| Compound | Symmetry | System | Functional | Theoretical energy gap [eV] | measured |
|---|---|---|---|---|---|
| Cu6AlGe | P4/mmm | - | HISS | 0.00 | - |
| NaNbO3 | Pm-3m | at 8 GPa | r2SCAN+D3(BJ) | 2.19 | NaNbO3 (cubic, Pm-3m) at ambient pressure: optical gap = 3.29 eV (powder, polymerised gel synthesis, UV-visible absorption) |
| tellurite (TeO₂) | - | uniaxial [001] strain of +1.6%, laterally clamped | HSE06+D3 | 3.50 | unstrained TeO2 (Pbca): optical gap = 3.7 eV (optical absorption) |
| ordered AlP₀.₅Sb₀.₅ | I-42d | uniaxial [100] strain of -2.4%, laterally clamped | M06-2X | 3.69 | - |
| B₁₃O₂ | R-3m | - | DFT (LDA) | 0.00 | - |
| PbBiSbTe₄ | P2₁/m | - | rev-vdW-DF2 | 0.31 | - |
| AgCu | P4/mmm | - | DFT-HSE06 | 0.00 | - |
| Y₂Se₃ | P-3m1 | strained +0.75% in shear between [1-100] and [0001] | HISS | 2.15 | - |
| AgCNSe | Pnnm | (010) plane strained biaxially by -1.2% | HSE12 | 3.49 | - |
| Ta₃Pb | I-42m | - | HISS | 0.00 | Ta3Pb (Pm-3n): band gap = 0 eV (a metal, no gap) |
| Li₂RhGa | F-43m | (001) plane strained biaxially by -1.2% | HSE12s | 0.00 | - |
| YAP (YAlO₃) | - | - | r2SCAN0 | 8.66 | - |
| La₂HfN₂S₂ | I4/mmm | - | DFT-HSE06 | 1.81 | - |
| SrAu₂O₂ | I4₁/amd | - | evGW0@r2SCAN | 2.32 | - |
| Zn₃WN₄ | I-42m | - | DFT-PBEsol | 2.09 | Zn3WN4 (Pmn21): band gap = 4.0 eV (powder, diffuse reflectance) |
| NbV2W9 | Immm | +5.4% shear strain between [010] and [001] | DFT-HSE06 | 0.00 | - |